First-principles data

formula  space group  method  volume [A^3/atom]  observed
Al<sub>2</sub>Mo<sub>3</sub>N<sub>6</sub>  P6<sub>3</sub>/mcm, no. 193  DFT (r2SCAN)  9.7  -
Ca<sub>3</sub>HfO<sub>5</sub>  P-1, no. 2  DFT (r2SCAN)  13.4  -
LaMnHfO<sub>5</sub>  Pc, no. 7  r2SCAN+U  13.0  -
Cu<sub>2</sub>CoGeS<sub>4</sub>  I-42m, no. 121  DFT (r2SCAN)  18.1  volume 18.35 Å³/atom (diffraction)